According to r²SCAN, Sr2La2Ag2Se3S3 (No. 8) has a mean electronic relative permittivity of 6.253 and a long-wavelength refractive index (mean over directions) of 2.501.
At the r²SCAN level, MgSi (No. 62) shows a volume of 19 Å³ per atom.
At the GGA-PBEsol level, BaSrZnTeO6 (No. 8) shows a static permittivity of 25.
According to PET-OMAD-S (machine-learned potential), La3SbTe2 (No. 71) has a volume of 33 Å³ per atom.
According to GGA-PBEsol, t-LaNbO4 (under biaxial strain of -0.8% in the (001) plane) has an energy relative to the unstrained cell of 1.418 meV/atom and a mean in-plane stress, positive in tension of -2.058 GPa.
According to HSE, LuAl2Si2 (No. 164) (under biaxial strain of +0.8% in the (0001) plane) has a density of states within about 0.2 eV of the Fermi level of 0.248 states/eV per atom, an energy relative to the unstrained cell of 1.295 meV/atom and a mean in-plane stress, positive in tension of 1.254 GPa.
According to PET-OMAD-S (machine-learned potential), CsKPdGe2 (P-6m2) (+2% biaxial strain in the (10-10) plane, other dimensions held) (remark: without LO-TO splitting) has a top optical phonon of 342 cm⁻¹.
At the r2SCAN-L level, Ga4PAs3 (P-4m2) shows a computed band gap of 1.0 eV. Experimentally, Ga4PAs3 (alloy, F-43m) has a band gap of 1.72 eV (film, photoluminescence).